Simulation summary

r²SCAN+D3(BJ)-ATM run on La2PdO2 (I4/mmm), (100) surface, 3.9 Å film finished: specific surface energy = 0.88 J m⁻²
r2SCAN run on rhombohedral Pd₃Pb₂Se₂ (R3̄m, No. 166) finished: density of states within about 0.4 eV of the Fermi energy = 0.344 states/eV per atom
PBEsol+DMFT run on MnAlSi (P4/nmm), (001) surface, 17.1 Å film finished: largest lasting magnetic moment of any d shell in the paramagnetic regime = 1.493 Bohr magnetons, instantaneous d-shell moment (maximum over sites) = 2.325 Bohr magnetons, quasiparticle mass enhancement = 3.114
LDA run on AlB2-type CrB2 (P6/mmm), (11-20) surface, 4.4 Å film finished: computed band-gap energy = 0.00 eV [lab value: bulk CrB2 (P6/mmm): band gap 0 eV (a metal, no gap)]